Calculated properties

| formula | symmetry | case | theory | calculated minimum vertical band gap [eV] | measured |
|---|---|---|---|---|---|
| Ge1 O6 Sc1 Ta1 | P4₂nm | - | r2SCAN | 2.909 | - |
| 1T-HfSe2 | P-3m1 | sheet, 4 layers | PBE0@PBE | 3.074 | bulk HfSe2 (1T, P-3m1): smallest direct gap = 2.02 eV (reflectivity) |
| zirconium(IV) sulfide | Fd3̄m | - | HISS | 1.637 | - |
| Ga6 In2 S1 Se7 | Cm | - | PBEsol+D3(BJ) | 0.806 | - |